Within PBEsol, corundum-type In2O3 (-2% biaxial strain in the (0001) plane) is found to have a theoretical direct band gap of 1.004 eV. When unstrained In2O3 (Ia-3) is measured, the band gap is 2.6 eV.

Within PBE+D3(BJ), rhombohedral magnesium cadmium telluride Mg4CdTe5 (space group R3m) is found to have a me* of 0.15 mₑ.

monoclinic Sn2GeSiO8 (space group C2) was studied in MACE-MPA-0+D3(BJ) (machine-learned potential) (remark: without LO-TO splitting), where its highest-frequency Γ mode without LO–TO splitting equals 937 cm^-1.

HfZr3O8 (space group Pmm2) was studied in PBEsol, where its largest Zr–ligand distance in the first coordination shell equals 2.078 angstrom.

cubic intermetallic MgNi2In (space group Fm-3m) (on the lattice of MgAg2In) was studied in PET-OMat-S (machine-learned potential), where its frequency of the lowest Γ-point optical mode (negative values denote imaginary frequencies) equals -55.08 cm^-1.

TiCu (space group R-3m) was studied in EAM (force field) (remark: doubtful: it relaxed to a cell whose proportions differ from the given one's by over 8%), where its volume equals 15.0 Å³ per atom. Measurements on TiCu (P4/mmm) find a volume of 14.08 Å³/atom (diffraction).

Within PBE0, orthorhombic sodium scandium zirconium oxide NaScZr2O6 (space group Amm2) is found to have a theoretical direct band gap of 5.859 eV.

tetragonal vanadium titanium cobalt silicide VTiCoSi2 (space group I-4m2) (on the lattice of ZrTiCoSi2) was studied in PBE, where its magnetic moment equals 0.53 μB per atom.

Within GW (G₀W₀@PBE), monoclinic SnGeSi2O8 (space group Pm) (+2% biaxial strain in the (010) plane, other dimensions held) is found to have a theoretical VBM–CBM gap of 3.53 eV.

orthorhombic MgCdSSe (space group Pmm2) (-2% biaxial strain in the (001) plane) was studied in HSE06, where its theoretical direct band gap equals 2.681 eV.

Within r²SCAN, hexagonal cesium manganese iron fluoride Cs3Mn2FeF9 (space group P6_3/mmc) is found to have a maximum atom-resolved spin moment of 4.600 Bohr magnetons.

Within PBEsol, tetragonal Sr2MgWO6 (-3.6% biaxial strain in the (001) plane) (remark: doubtful) is found to have a me* of 1.29 mₑ.

AgCu2In (space group F-43m) was studied in LDA, where its volume equals 14.6 Å³ per atom.

trigonal magnesium cadmium telluride MgCdTe2 (space group P3m1) (-1.5% biaxial strain in the (0001) plane) was studied in PBE+SOC, where its theoretical direct band gap equals 1.288 eV.

tetragonal GeSc2Se2Te2 (space group I-4m2) was studied in revPBE (remark: doubtful: the gap is so narrow that the bands may be crossed or inverted), where its theoretical direct band gap equals 0.266 eV.

Within PBEsol, rhombohedral CdBe4S3Se2 (space group R3m) is found to have a C13 of 41.93 GPa, a C33 of 183.5 GPa, a C44 of 35.50 GPa, a Poisson's ratio νH in the Hill approximation of 0.268, a longitudinal sound speed in the polycrystalline material of 5.904 km s⁻¹ and an isotropic aggregate VS of 3.323 km s⁻¹.